Calculated properties

NbW₃Se₇Te (P3m1) | r2SCAN+SOC | density of states within about 0.4 eV of the Fermi energy 0.253 states/eV per atom
ordered VGe₀.₅Sn₀.₅ (Pmm2) | HISS | calculated energy band gap 0.00 eV
InAlPAs (R3m) | GGA-PBEsol | mean atomic volume 24.1 A^3/atom
Ni₂AuAl (P4/mmm) | GGA-PBEsol | mean atomic volume 12.6 A^3/atom
Cs₂AlH₅ (P4/mmm) | HSE | wavenumber of the lowest-lying optical phonon at the Brillouin zone centre (negative if imaginary) 54.32 1/cm
wurtzite BeO (P63mc), +2% biaxial strain in the (10-10) plane | PET-OMAD-S+D3(BJ) (machine-learned potential) | energy relative to the unstrained structure 8.052 meV/atom | average in-plane stress (tensile positive) 9.176 GPa
Ca2Mg3Au (R-3m) | GGA-PBEsol | wavenumber of the lowest-lying optical phonon at the Brillouin zone centre (negative if imaginary) 45.78 1/cm | 300 K lattice-scattering resistivity in the basal plane 16.07 μΩ-cm | phonon-limited resistivity along the c axis at 300 K 14.40 μΩ-cm | λ 0.337 | electronic mean free path ℓ at 300 K 8.981 nm
Mg₃ZnSeTe₃ (Cm), +1.5% (100) biaxial strain | r²SCAN | energy relative to the unstrained structure 3.336 meV/atom | average in-plane stress (tensile positive) 1.144 GPa
PtNO₂F₆ (Cmmm), at p = 1.5 GPa | rVV10 (remark: without LO-TO splitting) | ω_max(Γ) 2315 1/cm
AlN (P6₃/mmc) | HSE | calculated smallest direct gap 6.769 eV; vs experimental value: AlN (F-43m): smallest direct gap 5.93 eV (film, spectroscopic ellipsometry)
layered LiMoO₂ (R3̄m), at p = 4 GPa | vdW-DF3-opt1 | mean atomic volume 8.7 A^3/atom
Sb₆WO₁₂ (R3̄) | MS0 (remark: doubtful) | conduction-band effective mass 1.18 m₀